How well do first-principles methods describe Zn3As2 (I41/acd)?

Band gap. Calculations give 0.57 eV with r2SCAN+rVV10 and 1.00 eV with hybrid DFT (HSE06). Measurements give 1.0 eV.

Formation energy. Calculations give -0.199 eV/atom with r2SCAN+rVV10. Experiment gives -136.4 kJ/mol, or -0.2827 eV/atom (formation enthalpy, emf of a molten-salt cell).